Simulation summary

Q: What does GGA-PBEsol give for TaMo<sub>2</sub> (Cmcm)?
A: The energy of formation is -0.16 eV/atom.

Task: estimate the B3LYP result for the neutral oxygen vacancy in MgCr<sub>2</sub>O<sub>4</sub> (I4<sub>1</sub>/amd) (28-atom cell).
Answer: computed widest gap near the Fermi level 3.219 eV, computed gap between filled and empty levels 3.219 eV, net spin moment of the cell 0.000 μB and largest spin moment on one atom 2.507 μB
Experimentally, MgCr2O4 (Fd-3m) has a band gap of 2.98 eV (nanostructure).

Q: What does LDA give for a nanosheet of ε-InSe (P-6m2) (2 layers)?
A: The electron affinity is 4.71 eV.
Experimentally, InSe (layered, R3m) has an electron affinity of 4.45 eV (few layers).

Task: estimate the HSEsol result for RbSbF<sub>6</sub>(11-20) (R-3) (7.7 Å film).
Answer: computed band gap 7.73 eV